Computed values

Compound & Space group & System & Method & Remark & Result & expt. \\
\hline
tetragonal LiBrF & No. 139 & - & SevenNet-l3i5 (machine-learned potential) & doubtful: it relaxed to a cell whose proportions differ from the given one's by over 8%; without LO-TO splitting & ω$_{max}$(Γ) 446 cm-1 & - \\
tetragonal Cs$_2$PbCdBr$_6$ & No. 123 & - & r²SCAN & - & density ρ 4.642 g/cm^3; mean nearest-neighbour (NN) spacing 3.037 Å; a-axis lattice constant 5.794 Å; lattice parameter c 11.35 Å; average Cd-site bond length (6 nearest neighbors) 2.823 Å & - \\
tetragonal Sr$_2$TiNbO$_6$ & No. 87 & - & PW91 & - & average DOS within approximately ±0.2 eV of the Fermi level 0.214 states/eV per atom & - \\
hexagonal TiMoN$_2$ & No. 194 & (0001)-plane biaxial strain: +2% & PBEsol & - & mean atomic volume 9.9 Å^3/atom & - \\
orthorhombic Pt$_2$Pd$_2$GeV & No. 47 & - & LDA & - & average DOS within approximately ±0.2 eV of the Fermi level 0.777 states/eV per atom & - \\
trigonal NaLi$_2$Mn$_6$O$_{12}$ & No. 147 & - & PBE+U & - & maximum local spin moment 3.680 μ_B & - \\
tetragonal Sr$_2$RuNbO$_6$ & No. 123 & (110)-plane biaxial strain: +0.8% & PBE & - & a-axis lattice constant 4.036 Å; lattice parameter c 8.037 Å; density ρ 5.901 g/cm^3; mean nearest-neighbour (NN) spacing 2.143 Å; shortest Nb–X distance (X in the first shell) 1.968 Å; first-shell Nb bond distance (max.) 2.018 Å & - \\
cubic WFe$_2$Al & No. 225 & - & MACE-MPA-0 (machine-learned potential) & not the ground state & arithmetic mean of the Voigt and Reuss shear moduli 105.4 GPa; modulus of elasticity (Hill average) 275.8 GPa; elastic stiffness coefficient c$_{11}$ 334.0 GPa; elastic stiffness coefficient c$_{12}$ 193.6 GPa; elastic stiffness coefficient c$_{44}$ 138.4 GPa; ν$_{VRH}$ 0.309 & - \\
diamond cubic Si & Fd-3m & - & GFN1-xTB (tight binding) & - & mean atomic volume 22.0 Å^3/atom & volume = 20.02 Å³/atom (300 K, diffraction) \\
HSnPO$_3$ & - & two-dimensional crystal & r²SCAN & - & conduction-band effective mass 1.46 mₑ & - \\
wolframite-type ScTaO$_4$ & - & uniaxially strained by +1.5% along [001] & SevenNet-l3i5 (machine-learned potential) & - & mean atomic volume 12.1 Å^3/atom & - \\
trigonal CaMg$_2$Bi$_2$ & No. 164 & - & r²SCAN & without LO-TO splitting & ω$_{max}$(Γ) 240 cm-1 & - \\
monoclinic Ag$_2$Cu$_3$NiSn$_2$ & No. 6 & (100)-plane biaxial strain: -1.5% & WC & - & average DOS within approximately ±0.2 eV of the Fermi level 0.369 states/eV per atom & - \\
trigonal CdGeNAs & No. 156 & - & PBE & without LO-TO splitting & ω$_{max}$(Γ) 655 cm-1 & - \\
orthorhombic Pb$_2$ZrTiO$_6$ & No. 38 & - & PBE & doubtful & conduction-band effective mass 0.52 mₑ & - \\
orthorhombic K$_5$Cl$_3$Br$_2$ & No. 71 & - & PET-OMat-S (machine-learned potential) & - & mean atomic volume 34.6 Å^3/atom & - \\